Crystal & Symmetry & System & Method & Remark & Result & experiment \\
\hline
Hf2ZrS2Se4 & Cm & - & optB88-vdW & - & direction-averaged hole mass m_h (harmonic mean) 0.346 m₀ & - \\
SnGeSi6 & Cm & - & GW (G₀W₀@PBE) & - & calculated band gap 0.82 eV & - \\
CdHg2ZnTe4 & I-4 & neutral Cd_Zn, 32-atom host supercell, chemical potentials taken from the elemental phases & PET-MAD-S 1.6 (machine-learned potential) & - & defect formation enthalpy ΔH_f 0.08 eV & - \\
RbLiO & Pnma & - & PBE & - & volume per atom 17.8 Å3/atom & volume 17.11 Å³/atom (diffraction) \\
Ti4VCN4 & Immm & (001) surface plane, 7.4 Å thick & PBEsol & - & γ_surf 3.11 J m-2 & - \\
InGaAl2P4 & R3m & - & PBE & doubtful: the cell and its end members may not have kept one structure & mixing energy relative to InAlP2 and GaAlP2 in the R3m structure 8.696 meV/atom & - \\
Ga3Al2P5 & R3m & (11-20) surface plane, 7.7 Å thick & r²SCAN & - & E_vac − E_CBM 4.25 eV & - \\
In2Al2PAs3 & Cm & (010) surface plane, 4.1 Å thick & HSE06@PBE & - & E_vac − E_CBM 3.41 eV & - \\